First-principles data

Q: What does GFN1-xTB (tight binding) give for InGaN₂ (space group P3m1) (uniaxially strained by +3% along [11-20])?
A: The cell volume per atom is 15 Å3/atom.

Q: What does GGA-PBEsol give for NiCuAl2 (space group P4/mmm)?
A: The cell volume per atom is 12 Å3/atom.

Q: What does GGA-PBE give for SiC (space group R3m)?
A: The cell volume per atom is 11 Å3/atom.
In experiments on SiC (P3m1), the volume is 10.34 Å³/atom (diffraction).

Task: estimate the GGA-PBE result for TiSiC₂ (space group P6₃mc).
Answer: cell volume per atom 12 Å3/atom

Task: estimate the LAK result for anti-CdI2-type Ag₂O (+3% isotropic strain within the (0001) plane).
Answer: cell volume per atom 16 Å3/atom
In experiments on unstrained Ag2O (Pn-3m), the volume is 17.50 Å³/atom (diffraction).

Task: estimate the GGA-PBEsol result for Pb₂ZrSnO₆ (space group P4mm) (under 7.5 GPa).
Answer: cell volume per atom 13 Å3/atom

Task: estimate the GGA-PBEsol result for WZ InP.
Answer: cell volume per atom 25 Å3/atom
As measured, InP (F-43m) has a volume of 25.27 Å³/atom (diffraction).

Task: estimate the rVV10 result for GeSb₂S₄ (space group R3m).
Answer: cell volume per atom 24 Å3/atom